Calculated properties

1. TiZr2S6, sheet, +1.2% uniaxial strain in its plane, at right angles to a shortest lattice vector: HSE03 computed E$_{gap}$ 1.25 eV
2. C$_{5}$Si$_{7}$ (Cm): RPBE (remark: doubtful: it includes the strain energy of another functional's geometry) formation enthalpy 0.31 eV atom⁻¹
3. ordered Bi$_{2}$S$_{1.5}$Te$_{1.5}$, two-dimensional crystal: HSE06 VBM depth below vacuum 6.19 eV
4. Zr$_{2}$N$_{2}$O (I4/mmm): PBEsol formation enthalpy -2.23 eV atom⁻¹
5. CdAl2Bi2 (Cmmm): LDA average volume per atom 25.1 Å3/atom
6. Ni$_{2}$AgCu$_{3}$ (Pm), -1.2% equibiaxial strain in (001): PBEsol a-axis length 4.362 Å, b-axis lattice constant 2.561 Å, unit-cell edge length c 6.328 Å, ρ 9.773 g/cm3, average distance from each atom to its closest neighbor 2.486 Å, minimum distance from Cu to its nearest neighbors 2.456 Å
7. ZrTi$_{3}$NbN$_{5}$ (I4mm), -1.5% equibiaxial strain in (001): PBE average volume per atom 10.2 Å3/atom
8. NbTi$_{3}$O$_{8}$ (P2/m), +0.5% equibiaxial strain in (010): PBEsol a-axis length 4.680 Å, b-axis lattice constant 2.943 Å, unit-cell edge length c 9.368 Å, ρ 4.690 g/cm3, average distance from each atom to its closest neighbor 1.967 Å, minimum distance from Ti to its nearest neighbors 1.931 Å
9. AuIn$_{3}$ (C2/m), -2.25% equibiaxial strain in (001), other strain components zero: PBEsol DOS near E$_{F}$ (about ±0.2 eV) 0.382 states/eV per atom, mean in-plane stress σ$_{∥}$ (positive = tensile) -2.377 GPa
10. Ga$_{8}$Te$_{3}$Se$_{3}$S$_{2}$ (Pm): r2SCAN+D3(BJ) (remark: doubtful) ρ 4.971 g/cm3
11. K$_{2}$GaBO$_{4}$ (F$\bar{4}$3m): PBEsol average volume per atom 13.5 Å3/atom
12. LiZnNbO4 (P4122), +0.8% uniaxial strain along [001]: PBEsol a-axis length 6.047 Å, unit-cell edge length c 8.414 Å, ρ 4.949 g/cm3, average distance from each atom to its closest neighbor 1.931 Å, minimum distance from Nb to its nearest neighbors 1.870 Å, longest center-to-vertex distance in the Nb coordination polyhedron 2.153 Å; vs experiment: unstrained LiZnNbO4 (P4122): a = 6.082, c = 8.382 Å (293 K, diffraction)
13. BaPI (Cc), +1.6% equibiaxial strain in (010): PET-OMat-S (machine-learned potential) average volume per atom 37.7 Å3/atom
14. GaAlO3 (R-3), +1.6% biaxial strain in the (0001) plane: HSE06@PBE computed direct band gap 5.171 eV; vs experiment: GaAlO3 (alloy, R-3c): band gap 6.45 eV (film, XPS energy-loss onset)
15. EuCaMn4P4 (P2/m), +1.6% biaxial strain in the (001) plane: PBE a-axis length 6.684 Å, b-axis lattice constant 3.862 Å, unit-cell edge length c 6.738 Å, ρ 5.115 g/cm3, average distance from each atom to its closest neighbor 2.398 Å, minimum distance from Ca to its nearest neighbors 2.916 Å
16. Cu2InGaO4 (P2/m): PBE (remark: doubtful) harmonic mean of the directional hole effective masses 1.095 m_0
17. ReNiP (F$\bar{4}$3m): PBEsol (remark: doubtful: differences from other cells or methods may come from unequal k-meshes, smearings or other settings; without LO-TO splitting) top zone-centre optical mode 247 cm⁻¹
18. CsSn2AsBr2 (P-6m2): SevenNet-l3i5 (machine-learned potential) average volume per atom 35.5 Å3/atom
19. Ta$_{2}$MoHg (Fm$\bar{3}$m), under 8 GPa pressure: r2SCAN (remark: without LO-TO splitting) top zone-centre optical mode 210 cm⁻¹
20. Ti$_{5}$RuAlC$_{3}$ (R3m): r2SCAN DOS near E$_{F}$ (about ±0.2 eV) 0.425 states/eV per atom
21. Sr$_{2}$ScTaO$_{6}$ (C2/c), +1% equibiaxial strain in (001): PBEsol a-axis length 8.058 Å, b-axis lattice constant 8.176 Å, unit-cell edge length c 7.936 Å, ρ 6.316 g/cm3, average distance from each atom to its closest neighbor 2.117 Å, minimum distance from Sc to its nearest neighbors 2.071 Å
22. cesium tetrachloroplatinate (P4/mmm): revPBE formation enthalpy -1.37 eV atom⁻¹
23. D022 niobium trialuminide: PBEsol DOS near E$_{F}$ (about ±0.2 eV) 0.134 states/eV per atom
24. CuTlO2 (P63/mmc), at 12 GPa: SevenNet-0 (machine-learned potential) average volume per atom 14.2 Å3/atom